GFN1-xTB (tight binding) run on Ga4NPAs2 [P-4m2] finished: volume per atom = 20.4 Å3/atom
PET-OMAD-S (machine-learned potential) run on Hf4STe [Amm2] finished: S-wave velocity of the polycrystalline material = 2.421 km s⁻¹, Debye temperature ΘD from the average sound velocity = 290.4 K
DFT-PBEsol run on MgNi3O4 [Pm-3n] finished: near-Fermi-level density of states (DOS, window half-width ≈ 0.4 eV) = 0.312 states/eV per atom
HSE06+D3 run on C5FeO5 [C2/c], -1.2% biaxial strain in the (100) plane finished: conduction-band effective mass = 3.02 m₀
DFT-HSE06 run on Pb3S2Se2Sn [Pmm2] finished: calculated VBM–CBM gap = 0.42 eV
TASK run on AgS2Y [R3m] finished: conduction-band effective mass = 0.59 m₀
DFT-PBEsol run on SrSi4O9 [C2] finished: conduction-band effective mass = 0.51 m₀
DFT-HSE06 run on AlGa3Ta4 [Pmm2], +1.5% uniaxial strain along [001] finished: volume per atom = 16.4 Å3/atom
DFT-PBEsol run on NiS6Ti3 [R-3], +1.5% uniaxial strain along [1-100] finished: near-Fermi-level density of states (DOS, window half-width ≈ 0.2 eV) = 0.364 states/eV per atom, strain energy = 1.601 meV atom⁻¹, stress along the uniaxial loading direction (positive for tension) = 2.280 GPa
rVV10 run on C2H6Hg2O6S2 [C2/c], at 6 GPa finished: volume per atom = 10.5 Å3/atom
rSCAN run on Pt5W [P4/mmm] finished: near-Fermi-level density of states (DOS, window half-width ≈ 0.2 eV) = 1.144 states/eV per atom
DFT-PBEsol run on FeHf2Mn3 [R-3m] finished: near-Fermi-level density of states (DOS, window half-width ≈ 0.2 eV) = 0.955 states/eV per atom, spin polarization ratio near the Fermi energy = 7.02 %, largest atomic spin magnetic moment = 1.465 Bohr magnetons
DFT-PBEsol run on HfIrCu [Cmcm] finished: volume per atom = 15.8 Å3/atom
DFT-PBEsol run on TaRh [P21/m] finished: B0 = 250 GPa
WC run on rock salt indium antimonide [Fm-3m], at 1 GPa finished: volume per atom = 27.4 Å3/atom [experiment: InSb (F-43m) at ambient pressure: volume = 33.85 Å³/atom (diffraction)]
vdW-DF-cx run on AuLa2Si2Zn [P-6m2] finished: near-Fermi-level density of states (DOS, window half-width ≈ 0.2 eV) = 0.870 states/eV per atom